First-principles data

formula & symmetry & case & functional & remark & result & lab value \\
\hline
Zn$_{5}$MgO$_{6}$ & No. 8 & - & MACE-MPA-0 (machine-learned potential) & - & volume 12 Å³/atom & - \\
zinc-blende CdTe & F-43m & +1% uniaxial strain along [111] & PBE+D3(BJ) & - & volume 35 Å³/atom & unstrained CdTe (F-43m): volume 34.01 Å³/atom (diffraction) \\
PbSi$_{4}$C$_{2}$Ge$_{3}$ & No. 160 & (0001) in-plane biaxial strain of +2.4%, no out-of-plane cell relaxation & GFN1-xTB (tight binding) & - & density of states within about 0.2 eV of the Fermi level 0.216 states/eV per atom & - \\
Ni$_{6}$Mn$_{3}$BaP$_{5}$ & No. 194 & - & GGA-PBE & - & lattice constant a 6.820 Å; lattice constant c 9.948 Å & - \\
NaSr2OsS6 & Fm-3m & at 6 GPa & PW91 & - & density of states within about 0.2 eV of the Fermi level 0.771 states/eV per atom & - \\
ordered KCl$_{0.5}$I$_{0.5}$ & No. 166 & - & GGA-PBEsol & - & computed smallest direct gap 3.609 eV & - \\
Zn$_{2}$MnMg$_{3}$O$_{6}$ & No. 156 & - & MACE-MPA-0 (machine-learned potential) & not the ground state & shear modulus (Hill average) 39.39 GPa; Young's modulus (Hill average) 106.7 GPa; elastic constant C11 185.4 GPa; elastic constant C12 104.8 GPa; elastic constant C13 90.30 GPa; elastic constant C33 164.8 GPa & - \\
KLaZr2O6 & Pmma & -1.5% biaxial strain in the (001) plane & GGA-PBE & - & energy relative to the unstrained cell 5.873 meV/atom; mean in-plane stress, positive in tension -4.287 GPa & - \\
PbFe2TiO6 & R3 & - & HSE & - & computed band gap 2.6 eV & - \\
ScAsSe$_{2}$Te & No. 160 & - & PBE+D3(BJ) & without LO-TO splitting & highest zone-center phonon 271 cm-1 & - \\
rock salt silver bromide & - & input structure in space group P21/m & GGA-PBEsol & - & volume 23 Å³/atom & volume 24.07 Å³/atom (diffraction) \\
TiSiC$_{2}$ & No. 156 & (11$\bar{2}$0) in-plane biaxial strain of +1.6%, no out-of-plane cell relaxation & DFT-LDA & - & energy relative to the unstrained cell 7.210 meV/atom; mean in-plane stress, positive in tension 6.355 GPa & - \\
SnPdAgAu & No. 156 & - & GGA-PBE & - & computed band gap 0.0 eV & - \\
ordered Mo$_{0.5}$W$_{0.5}$O$_{3}$ & No. 38 & (001) in-plane biaxial strain of +1.6%, no out-of-plane cell relaxation & r²SCAN & doubtful: it includes the strain energy of another functional's geometry & energy relative to the unstrained cell 7.164 meV/atom & - \\
ZnLi$_{6}$O$_{4}$ & No. 137 & - & GGA-PBEsol & - & computed smallest direct gap 3.490 eV & - \\
MnLa$_{2}$Ba$_{2}$O$_{6}$ & No. 139 & -1.5% axial strain along [110] at fixed cross-section & GGA-PBEsol & - & mean distance to the nearest neighbour 2.257 Å; shortest distance from Mn to its first shell of neighbours 1.875 Å; longest distance from Mn to its first shell of neighbours 1.875 Å & - \\